Simulation summary

orthorhombic Ba4BiI5 [#71] / WC (remark: doubtful: the differences between the cells may be largely numerical noise or rounding) / hole mass (harmonic mean over directions): 0.546 m_e
monoclinic indium(II) selenide [#12], -2% uniaxial deformation along [100] / HSE06+D3 / volume: 28.8 Å³/atom
NiAg2Cu4 [R3m], at 10 GPa / PET-OMat-S (machine-learned potential) / volume: 12.6 Å³/atom
tetragonal Ba5Sb2OSe [#123] / LDA (remark: doubtful: it includes the strain energy of another functional's geometry) / energy of formation: -1.65 eV/atom
tetragonal FeSi5 [#140] / LDA (remark: doubtful: it includes the strain energy of another functional's geometry) / energy of formation: 0.00 eV/atom
rhombohedral In5Al3P4Sb4 [#160], (0001) biaxial strain, ε∥ = +1.6%, ε⊥ = 0 / HSE06 / calculated band gap: 0.16 eV
orthorhombic Nb5Ir7 [#25], biaxial ε∥ = +3.6%, (001) plane / r2SCAN / density of states within about 0.4 eV of the Fermi level: 0.750 states/eV per atom / energy relative to the unstrained cell: 44.61 meV/atom / mean in-plane stress, positive in tension: 7.349 GPa
tetragonal NpNi2Ge2 [#123], +0.5% uniaxial deformation along [001] / LDA / density of states within about 0.4 eV of the Fermi level: 1.892 states/eV per atom / largest spin moment on one atom: 3.391 μB
triclinic Sc10CoRu [#2] / PBEsol / density: 4.029 g/cm³ / mean distance to the nearest neighbour: 2.746 Å / lattice constant a: 5.729 Å / lattice constant b: 6.509 Å / lattice constant c: 7.698 Å / mean distance from the Co site to its 8 nearest neighbours: 2.696 Å
orthorhombic InGa2Al2P5 [#20] / HSE06 / energy of formation: -0.55 eV/atom
orthorhombic copper cadmium tin selenide [#25] / vdW-DF-C09 / density of states within about 0.4 eV of the Fermi level: 0.185 states/eV per atom
Mg2SnZnO4 [P2/m], at 16 GPa / r2SCAN (remark: doubtful: the gap is so narrow that the bands may be inverted) / hole mass (harmonic mean over directions): 0.754 m_e
Mn2AlIn [P4/mmm] / HISS (remark: doubtful) / volume: 18.6 Å³/atom
WMo5N3 [P3m1] / PET-MAD-S 1.6 (machine-learned potential) / bulk modulus: 257 GPa
C7H7BrN2O [P-1] / rVV10 / volume: 10.5 Å³/atom; vs measured: volume = 10.96 Å³/atom (295 K, diffraction)
orthorhombic Mn3Pt4Ni4 [#71], biaxial ε∥ = -2.25%, (001) plane / PBEsol (remark: not the ground state) / calculated band gap: 0.00 eV